crystal	space group	case	experimental value	method	remark	result
MgTa4VO12	P1, no. 1	-	-	Boltzmann equation in r2SCAN+U	-	proportion of κ_lat carried by intermode tunnelling at 300 K calculated with r2SCAN+U 4.71 %; mean relative phonon linewidth at 300 K (r2SCAN+U) 1.8 %
Cr3Si	Pm-3n	(221) surface	-	r2SCAN meta-GGA	-	E_surf 2.49 J/m²
LaCo2AsN	Cmcm	-	-	r2SCAN meta-GGA	-	net magnetic moment μ 0.00 μB per atom
Ag2CdGeSe3S	Cm	-	-	ensemble Monte Carlo (on r2SCAN's valleys corrected by HSE06)	with imaginary phonons left out	electron drift velocity reduction from E_peak to 2E_peak 29 %; maximum of the electron velocity–field curve 1.644 10⁷ cm/s; E-field to attain 90% of max. electron velocity 13 kV/cm; μe along the field (Monte Carlo) 1400 cm² V⁻¹ s⁻¹; field strength at which the electron drift velocity vd peaks 18 kV/cm; electron ⟨E⟩ at 100 kV/cm 0.705 eV
BiTiRuO6	P312, no. 149	temperature: 300	-	Boltzmann equation in PBEsol	-	mean frequency-normalised phonon broadening at 300 K from Boltzmann transport with the PBEsol functional 3.09 %; relative contribution of phonon coherences to the lattice thermal conductivity at 300 K (BTE, PBEsol) 11.50 %
gamma-copper(I) iodide	-	-	-	r2SCAN+rVV10	with spin-orbit coupling	decomposition energy (negative if stable) 34 meV atom⁻¹
Fe2CoPt4Cu	P4mm, no. 99	-	-	r2SCAN meta-GGA	-	enthalpy of formation -0.26 eV atom⁻¹
DyTh3Pd12	P-3m1, no. 164	-	-	r2SCAN meta-GGA	-	modulus of rigidity 59 GPa; Young modulus 157 GPa
ilmenite-type manganese metagermanate	-	temperature: 300	-	HSE06 hybrid DFT	-	τ_4ph⁻¹/τ_tot⁻¹ for heat-carrying phonons at T = 300 K (HSE06, Boltzmann equation) 6.7 %; κ-weighted median phonon MFP (HSE06, BTE, 300 K) 51.2 nm
SrCuScS3	Cmcm, no. 63	-	band gap 2.24 eV (powder, diffuse reflectance)	HSE06 hybrid DFT	-	calculated electronic band gap 1.93 eV
SrNiIn4	Cmcm, no. 63	(112) facet, nonmagnetic calculation	-	DFT (PBEsol)	-	E_surf 0.81 J/m²
lanthanum copper oxysulfide	P4/nmm, no. 129	-	-	BSE on r2SCAN	-	S K-edge linear dichroism 0.18 Mb; redshift of the first sulfur K-edge peak from the conduction band onset by the Bethe-Salpeter equation -1.3 eV
CaFe3Ti4O12	Im-3, no. 204	-	-	PBEsol+DMFT at 600 K with no U on the anions, paramagnetic, at long wavelengths	-	n(ω→0) from DMFT 2.801
CdPt3O6	Cmmm, no. 65	-	-	r2SCAN, under hydrostatic pressure	-	bulk modulus B under hydrostatic conditions 218 GPa
lanthanum silver oxysulfide	P4/nmm, no. 129	-	-	Boltzmann equation in r2SCAN	-	average phonon linewidth-to-frequency ratio at 300 K from the Boltzmann transport equation with r2SCAN 13.52 %
lutetium tellurate	P42/mnm, no. 136	-	-	HSE06 hybrid DFT	-	calculated minimum direct energy gap 4.70 eV; ρ 8.10 g cm⁻³; decomposition energy (negative if stable) 52 meV atom⁻¹